[r2SCAN] barium americium titanium oxide (Ba₂AmTiO₆) [P4/mmm, no. 123]: formation energy = -3.19 eV/atom
[r2SCAN+U] Ba2Fe2O5 [P4/mmm]: formation energy = -2.32 eV/atom
[PBEsol] Fe2P-type Pd₂Ge: formation energy = -0.58 eV/atom
[r2SCAN] Hf₃C₂S [P6₃/mmc, no. 194]: formation energy = -1.36 eV/atom
[HSE06] Ag2GaAlO4 [P-3m1]: formation energy = -1.65 eV/atom
[r2SCAN] Co-Ni-Cd compound Co₄NiCd₅ [P4/mmm, no. 123]: formation energy = 0.28 eV/atom
[r2SCAN+rVV10] platinum telluride (Pt₂Te₃) [R3̄m, no. 166]: formation energy = -0.33 eV/atom
[r2SCAN+rVV10] Ag2InGaTe2Se2 [C2]: formation energy = -0.40 eV/atom
[r2SCAN] barium ruthenium oxide (Ba₃Ru₂O₇) [I4/mmm, no. 139]: formation energy = -2.20 eV/atom
[r2SCAN] Mg2SnO4 [P-3m1]: formation energy = -2.28 eV/atom
[r2SCAN] HfCuGe2 [P4/nmm]: formation energy = -0.41 eV/atom
[r2SCAN] hafnium copper silicide (HfCuSi₂) [P4/nmm, no. 129]: formation energy = -0.47 eV/atom
[r2SCAN] zirconium nickel tin antimonide (Zr₁₀NiSnSb₄) [I422, no. 97]: formation energy = -0.70 eV/atom
[r2SCAN+rVV10] La₂(CN₂)NCl [Cmmm, no. 65]: formation energy = -1.64 eV/atom
[r2SCAN+rVV10] MgB2 [I41/amd]: formation energy = -0.04 eV/atom [expt.: MgB2 (P6/mmm): formation enthalpy -55.66 kJ/mol (calorimetry)]
[HSE06] lutetium gallium nitride (LuGaN₂) [Pna2₁, no. 33]: formation energy = -1.03 eV/atom
[r2SCAN] Ca-Pd-Zn compound Ca₃PdZn₂ [Pnma, no. 62]: formation energy = -0.42 eV/atom
[BEEF-vdW] samarium aluminum sulfide (Sm₃AlS₆) [Cmc2₁, no. 36]: formation energy = -1.89 eV/atom
[r2SCAN] Zr-Mo-Al compound ZrMo₂Al₄ [I4/mmm, no. 139]: formation energy = -0.41 eV/atom
[r2SCAN] Bi₂Ge₃O₉ [P6₃/m, no. 176]: formation energy = -1.65 eV/atom
[r2SCAN] zircon-type LuPO4 [I41/amd]: formation energy = -3.26 eV/atom [expt.: formation enthalpy -1956 kJ/mol (powder, 298.15 K, oxide-melt solution calorimetry)]
[r2SCAN] SrPt3O6 [Cmmm]: formation energy = -1.17 eV/atom
[r2SCAN] Li-Cu-Al compound Li₃Cu₂Al₃ [R3m, no. 160]: formation energy = -0.24 eV/atom
[r2SCAN+U+rVV10] Li4Co3Ti3Sb2O16 [Cm]: formation energy = -2.26 eV/atom
[r2SCAN] cerium iron phosphide (Ce₂Fe₁₂P₇) [P6̄, no. 174]: formation energy = -0.54 eV/atom
[r2SCAN] U-Pd-Cu compound UPd₆Cu [P4/mmm, no. 123]: formation energy = -0.41 eV/atom
[r2SCANh] SrMg₃SiN₄ [I4₁/a, no. 88]: formation energy = -1.19 eV/atom
[r2SCAN] calcium lanthanum copper fluoride (Ca₂LaCuF₈) [I4/mmm, no. 139]: formation energy = -3.73 eV/atom
[r2SCAN+rVV10] silver niobium selenide (AgNb₂Se₄) [Pmc2₁, no. 26]: formation energy = -0.83 eV/atom
[HSE06+D3] calcium cadmium antimonide (Ca₂CdSb₂) [Pnma, no. 62]: formation energy = -0.94 eV/atom
[r2SCAN+rVV10] zirconium vanadium telluride (ZrV₂Te₄) [C2/m, no. 12]: formation energy = -0.78 eV/atom
[r2SCAN+rVV10] Bi₄Te₅S [Cm, no. 8]: formation energy = -0.27 eV/atom